NaU(SO4)2·H2O (P3221): calculated and measured properties

Volume: calculated: r²SCAN+U 12.39 Å³/atom | expt.: 12.30 Å³/atom (296 K, diffraction)